Q: What does PBE give for FeIrPt2 (space group Fm-3m) (on the lattice of FeIrNi2)?
A: The magnetic moment is 0.68 μB per atom.

Task: estimate the PBEsol result for Fe6CoPt (space group P4/mmm) (+3% biaxial strain in the (001) plane).
Answer: magnetic moment 2.27 μB per atom

Task: estimate the LAK result for TaZnNdSrO₆ (space group F4̄3m) (remark: not the ground state).
Answer: magnetic moment 0.32 μB per atom

Q: What does PBE give for Ru₅V₂ScB₂ (space group Cmmm)?
A: The magnetic moment is 0.00 μB per atom.

Q: What does PBE give for L10 PtCo (space group P4/mmm) (ferromagnetic)?
A: The magnetic moment is 1.13 μB per atom.
Measurements on PtCo (P4/mmm) find a net moment of 1.2 μB/atom.

Q: What does LDA give for TiTaO₄ (space group Cmmm)?
A: The magnetic moment is 0.00 μB per atom.

Q: What does PBEsol give for Cu₄RuCo (space group R3̄m)?
A: The magnetic moment is 0.49 μB per atom.

Task: estimate the HSE03 result for Mn₂PI (space group P3m1).
Answer: magnetic moment 0.00 μB per atom

Q: What does PBE+D3(BJ) give for ReVS₃Se (space group P3m1) (using the SnReS₃Se cell parameters)?
A: The magnetic moment is 0.13 μB per atom.

Task: estimate the PBEsol result for Ru₂SrPbO₆ (space group Fm3̄m) (at a pressure of 1.5 GPa) (remark: doubtful: the k-mesh, or the interpolation on it, may be too coarse).
Answer: magnetic moment 0.34 μB per atom

Q: What does PBE give for CuNi₂Co₂ (space group R3m) ((0001) biaxial strain, ε = +0.75%)?
A: The magnetic moment is 0.86 μB per atom.

Task: estimate the optB88-vdW result for TlCuO₂ (space group R3̄m) (at a pressure of 6 GPa).
Answer: magnetic moment 0.00 μB per atom

Task: estimate the HSE06 result for V₃NbO₈ (space group Cm) (ferromagnetic).
Answer: magnetic moment 0.33 μB per atom

Q: What does PBEsol give for HfNiO₃ (space group R3c) (using the NiTiO₃ cell parameters)?
A: The magnetic moment is 0.00 μB per atom.

Task: estimate the MS2 result for Co (space group Fm-3m) (spins ferromagnetic).
Answer: magnetic moment 1.72 μB per atom
Experimentally, Co (Fm-3m) has a net moment of 1.75 μB/atom (extrapolated to 0 K, by extrapolation from cubic alloys).

Task: estimate the PBEsol result for Fe₃C₄ (space group Fd3̄m) (using the Fe₃O₄ cell parameters).
Answer: magnetic moment 0.47 μB per atom

Q: What does AM05 give for PdRuGe (space group P4/nmm) ((001) biaxial strain, ε = +1.5%)?
A: The magnetic moment is 0.01 μB per atom.

Q: What does PBEsol give for Ni₂ZnO₄ (space group Imma) (using the ZnV₂O₄ cell parameters)?
A: The magnetic moment is 0.00 μB per atom.

Q: What does LDA give for MoVS₂Se₂ (space group P3m1)?
A: The magnetic moment is 0.10 μB per atom.

Task: estimate the PBE+D3(BJ) result for W2V2S3Se5 (space group P3m1) (on the lattice of W2Mo2S3Se5).
Answer: magnetic moment 0.13 μB per atom

Q: What does PBE give for VTi₃O₈ (space group Cm) ((001) biaxial strain, ε = -0.5%)?
A: The magnetic moment is 0.08 μB per atom.

Q: What does SCAN give for NaFeO2 (space group C2/m) (+0.5% biaxial strain in the (100) plane)?
A: The magnetic moment is 0.00 μB per atom.
Experimentally, unstrained NaFeO2 (R-3m) has a saturation moment per atom of 1.25 μB (in a saturating field, pulsed-field magnetization to 25 T).

Q: What does PW91 give for gadolinium cuprate (Gd₂CuO₄) (space group I4/mmm) (using the Pr₂CuO₄ cell parameters)?
A: The magnetic moment is 1.99 μB per atom.

Task: estimate the PBE result for Al₅Cu₃Co₂ (space group P4/mmm).
Answer: magnetic moment 0.07 μB per atom

Q: What does r2SCAN give for Ta3MoO8 (space group Immm) (at 20 GPa)?
A: The magnetic moment is 0.19 μB per atom.

Q: What does PBE give for FeCaF₄ (space group I4/mcm)?
A: The magnetic moment is 0.67 μB per atom.

Q: What does r2SCAN give for CoRh (space group R3̄m)?
A: The magnetic moment is 1.38 μB per atom.

Q: What does r2SCAN give for Fe₂Mn (space group Fmmm) ((001) biaxial strain, ε = -3%)?
A: The magnetic moment is 1.81 μB per atom.

Q: What does r2SCAN give for Cr₂Sr₂BaO₆ (space group I4/mmm)?
A: The magnetic moment is 0.55 μB per atom.

Task: estimate the TPSS result for BaSrRu2O6 (space group Imm2) (+2.4% biaxial strain in the (001) plane).
Answer: magnetic moment 0.40 μB per atom

Task: estimate the PBEsol result for AlFe₂O₄ spinel ((111) biaxial strain, ε = -0.75%).
Answer: magnetic moment 1.29 μB per atom

Q: What does PBE give for BiMn₂CuTe₄ (space group Cm) ((010) biaxial strain, ε = +4.5%)?
A: The magnetic moment is 1.23 μB per atom.